According to a search for surface states (r2SCAN), monoclinic In2O7Si2 (P2_1/c) has a surface band gap (semilocal DFT) of 3.00 eV.

At the r2SCAN+rVV10 level, rhombohedral CN2Sn (R-3m) shows a formation energy from the elements of 0.22 eV atom⁻¹.

At the r2SCAN+rVV10 level, monoclinic CsSe5Ta16Te3 (Cm) shows a net magnetic moment μ of 0.00 μB/atom.

According to r²SCAN, the (01-15) rhombohedral CuLiTe2Zn surface (R3m) has a specific surface energy of 0.32 J m⁻².

According to r2SCAN, against HSE06's band edges, a substitutional Se impurity at the Br site in orthorhombic Br3SbSr3 (Pmma) has an energy separation between the deepest defect level and the nearest band edge of 0.36 eV, an acceptor CTL w.r.t. VBM of 0.36 eV, a classical carrier capture barrier ΔEb of 1.08 eV and an E_peak of the acceptor emission of 1.26 eV.

According to r2SCAN+rVV10, the (100) cubic C3Sc4 surface (I-43d) has a specific surface energy of 2.10 J m⁻².

At the r2SCAN+rVV10 level, monoclinic O3P2 (P2_1) shows a calculated density of 2.53 g/cm³, an energy relative to the most stable decomposition products of 46 meV/atom and an atomisation energy per atom of 4.90 eV atom⁻¹. In the lab, P4O6 (P21/m) shows a density of 2.135 g/cm³ (294 K, dilatometry) and a cohesive energy of 4393.7 kJ/mol (enthalpy of atomisation at 298 K).

According to r2SCAN+rVV10, BaSrPd (R3m) has a formation energy from the elements of -0.40 eV atom⁻¹.

According to r²SCAN, tetragonal CuHg4Zr5 (P4/n) has a net magnetic moment μ of 0.00 μB/atom.

According to r²SCAN, monoclinic ordered MgSiAs1.5P0.5 (C2) has a formation energy from the elements of -0.45 eV atom⁻¹.

At the r2SCAN+U level, the (332) orthorhombic AlFeLi2O4 surface (C222_1) (remark: may be polar) shows a specific surface energy of 1.44 J m⁻².

According to r²SCAN, monoclinic CaK3Mn4O16SrY3 (Pm) has a calculated density of 4.72 g/cm³, an energy relative to the most stable decomposition products of 38 meV/atom and an atomisation energy per atom of 5.44 eV atom⁻¹.

According to r²SCAN, Ta8N13 (C2/m) has a formation energy from the elements of -1.24 eV atom⁻¹.

At the r2SCAN+rVV10 level, trigonal At2Mn (P-3m1) shows a calculated density of 7.24 g/cm³ and an energy relative to the most stable decomposition products of -247 meV/atom.

At the r2SCAN+rVV10 level, triclinic AgCd3GdHg7Se8Te4 (P1) (remark: the magnetic order is undecided) shows a net magnetic moment μ of 0.29 μB/atom.

At the r²SCAN level, the (110) orthorhombic MgN4W2 surface (Pnnm) shows a vacuum work function of 5.62 eV.

At the r²SCAN level, orthorhombic Ru3Zn (Pbcm) shows a bulk modulus of 248 GPa.

At the r2SCAN+D4 level, the (0001) trigonal MoSeTe surface (P-3m1) shows a valence band maximum below the vacuum level of 5.67 eV.

According to HSE06, tetragonal Ag4Cu4Ga4GdIn3Se16 (P-4) has a calculated VBM–CBM gap of 1.19 eV.

According to HSE06, orthorhombic Li2MgSe4Sn (Aem2) has a calculated VBM–CBM gap of 2.65 eV. In experiments on Li2MgSe4Sn (orthorhombic diamond-like, Pmn21), the band gap is 2.62 eV (powder, 300 K, UV-vis-NIR diffuse reflectance).

At the r²SCAN level, Hf3Co4Si4 (Immm) shows a net magnetic moment μ of 0.17 μB/atom.

According to r2SCAN+rVV10, CsSbSe3 (P21) has a bulk modulus of 16 GPa.

At the r²SCAN level, tetragonal FeMn2N4V (P4/mmm) shows a bulk modulus of 214 GPa.

According to HSEsol, monoclinic In14LiS16SbSe16Sr8 (Pm) has a calculated VBM–CBM gap of 1.76 eV.